Computed values

| formula | symmetry | method | calculated band gap [eV] | observed |
|---|---|---|---|---|
| Ba2AgO3 | Immm | r2SCAN meta-GGA | 0.20 | - |
| mercury(II) telluride | F4̄3m | HSE06 hybrid DFT | 0.00 | band gap 0.0 eV (zincblende, 298 K, zero-gap, direct) |
| MgRb₂SbI | P4/nmm | HSE06 hybrid DFT | 1.54 | - |
| ZnCu₂GeTe₄ | I4̄ | r2SCAN+rVV10 | 0.00 | - |
| sodium hexachlorotitanate(IV) | R3̄ | HSE06 hybrid DFT | 3.47 | - |
| Mg(SO₃F)₂·4H₂O | C2/m | DD-r2SCANH | 10.68 | - |
| orthorhombic strontium tin oxide | Pnma | DFT (PBE) | 1.77 | optical gap 4.06 eV (perovskite) |
| spinel zinc aluminum sulfide | - | DFT (PBEsol) | 2.37 | band gap 3.42 eV (spinel) |
| AlCuNiLi | F4̄3m | r2SCAN meta-GGA | 0.00 | - |
| Fe2W3O12 | Pbcn | r2SCAN+U | 3.09 | - |
| TiUO₄ | C2/c | r2SCAN meta-GGA | 0.52 | - |
| wurtzite indium monophosphide | - | r2SCAN meta-GGA | 1.07 | InP (P63mc): band gap 1.42 eV (nanostructure, 300 K, photoluminescence) |
| VCaRb₂F₆ | Fm3̄m | r2SCAN+U | 2.57 | - |
| VThN₃ | R3c | r2SCAN meta-GGA | 1.38 | - |
| tin(II) tungstate | Cmcm | r2SCAN+U | 2.54 | SnWO4 (β, P213): band gap 2.7 eV (approximate) |
| Mg₂KCsF₆ | Fm3̄m | HSE06 hybrid DFT | 8.97 | - |
| TiAg₂K₂S₄ | C222 | r2SCAN+rVV10 | 1.78 | - |
| InHg₂F₅ | C2/m | HSE06 hybrid DFT | 3.56 | - |
| olivine-type lithium tetraiodozincate | - | r2SCAN+rVV10 | 3.67 | - |
| NiY₆I₁₀ | P1̄ | HSE06 hybrid DFT | 0.87 | - |
| Mn₂Li₁₀O₇ | P1̄ | DFT (PBE) | 1.99 | - |
| TaKSiS₅ | P1̄ | r2SCAN+rVV10 | 1.08 | - |
| LaCuSe2 | P21/c | HSE06 hybrid DFT | 1.72 | - |
| HgCsF | P4/nmm | HSE06 hybrid DFT | 1.29 | - |